Calculated properties

In2Si2O7 in #12, (110) surface, film 10.5 angstroms in thickness by DFT-PBE => CBM depth below vacuum 5.1 eV
Hf3Co2Si3 in Cmcm by optB88-vdW => calculated band gap 0.0 eV
WN, slab model of the (10-10) surface, thickness of about 8 Å, with substitution of the outermost W by Ta by DFT-PBEsol => electron work function 4.3 eV
Ru3Pt in #44, (100) surface, film 6.8 angstroms in thickness by DFT (LDA) => electron work function 5.0 eV
In2CS in #160 by DFT-PBE => volume 22 Å³ per atom
Zn4SnSiO8 in F-43m, P substituting for O (1-fold site), 1 in 32 by DFT-HSE06 (remark: doubtful) => calculated maximum gap around the Fermi energy 1.004 eV, calculated HOMO-LUMO energy gap ΔEHL 1.004 eV
IrO2, (100) film, about 11 Å thick, with S for the outermost O by RPBE => DOS near EF (about ±0.2 eV) 0.624 states/eV per atom
MoPBr, two-dimensional structure by DFT-HSE06 => calculated band gap 0.8 eV
ZnSiN2 in #160, (11-20) surface, film 4.6 angstroms in thickness by DFT-PBEsol => mean nearest-neighbour distance 1.744 Å, film thickness t from the outermost nuclear positions 3.608 Å, smallest interatomic separation 1.641 Å
hcp Sc in #194 by LAK => calculated band gap 0.0 eV; vs experiment: band gap 0 eV (a metal, no gap)
L10 CoPt in P4/mmm, (110) surface, 11.4 Å film by DFT-PBE => surface energy 2.1 J/m^2
TaMoN2 in #164, (10-10) surface, film 9.9 angstroms in thickness by DFT-PBEsol => electron work function 4.3 eV